{"compound": "SrTaNiAs2", "space_group": "I-4m2", "method": "MACE-MPA-0 (machine-learned potential)", "volume [Å³/atom]": 21.3}
{"compound": "MgIrNiIn", "space_group": "F-43m", "method": "PBEsol+DMFT", "largest lasting moment of a d shell in the paramagnet [μB]": 0.115, "largest instantaneous moment of a d shell [μB]": 0.934, "mass enhancement of the quasiparticles": 1.277}
{"compound": "Sr2CuFeO3Se", "space_group": "P4/nmm", "method": "vdW-DF-C09", "magnetic moment [μB/atom]": 0.54}
{"compound": "YNiIn", "space_group": "P6_3/mmc", "method": "PBEsol", "volume [Å³/atom]": 19.9}
{"compound": "Mg2ScAg", "space_group": "I4/mmm", "method": "PBEsol", "formation energy [eV/atom]": -0.18}
{"compound": "Au3BiS4", "space_group": "C2/m", "method": "LDA", "theoretical band gap [eV]": 0.00}
{"compound": "In3Al4P4As3", "space_group": "R3m", "system": "at 1.5 GPa", "method": "HSE06", "theoretical smallest direct gap [eV]": 1.693}
{"compound": "Ag4Sb", "space_group": "C2/m", "method": "MS-PBEl", "formation energy [eV/atom]": 0.00}
{"compound": "Tb3VB5C2", "space_group": "Cmcm", "method": "PBE", "lattice constant a [Å]": 3.545, "lattice constant b [Å]": 15.30, "lattice constant c [Å]": 9.271}
{"compound": "Ge3Si4C3", "space_group": "R3m", "system": "ε_[11-20] = +4.5%, uniaxial", "method": "PBEsol", "volume [Å³/atom]": 15.2}
{"compound": "PbS", "space_group": "Pm-3m", "system": "at 3 GPa", "method": "LDA", "volume [Å³/atom]": 21.4, "experimental value": "PbS (Fm-3m) at ambient pressure: volume = 25.98 Å³/atom (200 K, diffraction)"}
{"compound": "CsHF2 (cesium bifluoride)", "space_group": "P6_3/mmc", "method": "r2SCAN", "remark": "doubtful", "hole mass (harmonic mean over directions) [m_e]": 4.724}
{"compound": "BaCu2O2", "space_group": "I41/amd", "system": "-3% biaxial strain in the (110) plane", "method": "PBEsol", "theoretical smallest direct gap [eV]": 0.962}
{"compound": "CoGa2Al6", "space_group": "P-62m", "method": "MACE-MPA-0 (machine-learned potential)", "formation energy [eV/atom]": -0.16}
{"compound": "Co4Pd3Pt2", "space_group": "C2/m", "method": "PET-OMat-S (machine-learned potential)", "volume [Å³/atom]": 13.6}
{"compound": "COS (carbonyl sulfide)", "space_group": "R3m", "system": "at 3 GPa", "method": "rev-vdW-DF2", "hole mass (harmonic mean over directions) [m_e]": 2.714}
{"compound": "Sc6In2N", "space_group": "Fm-3m", "system": "-1.5% biaxial strain in the (111) plane", "method": "PET-OMat-S (machine-learned potential)", "volume [Å³/atom]": 20.0}
{"compound": "SrPb4Se4S", "space_group": "Immm", "system": "under biaxial strain of -1% in the (100) plane", "method": "PBEsol", "electron effective mass [m_e]": 0.25}
{"compound": "CuGeOS", "space_group": "P4/nmm", "method": "LDA", "density of states within about 0.2 eV of the Fermi level [states/eV per atom]": 0.346}
{"compound": "C2H4N4", "space_group": "Cc", "method": "r2SCAN+D3(BJ)", "volume [Å³/atom]": 9.3, "experimental value": "volume = 10.35 Å³/atom (296 K, diffraction)"}
{"compound": "CaGa2Sb", "space_group": "P4/mmm", "method": "optPBE-vdW", "lowest optical phonon at the zone centre (negative if imaginary) [cm⁻¹]": -45.40}
{"compound": "C8H4N2S2", "space_group": "P2_1/c", "system": "at 2 GPa", "method": "HSE06+D3(BJ)", "theoretical band gap [eV]": 3.58}
{"compound": "LaHfP2", "space_group": "R-3m", "method": "PET-MAD-S 1.6 (machine-learned potential)", "bulk modulus [GPa]": 98}
{"compound": "Cs2Na2Mg4Sb3As", "space_group": "I4mm", "method": "HISS", "theoretical band gap [eV]": 1.47}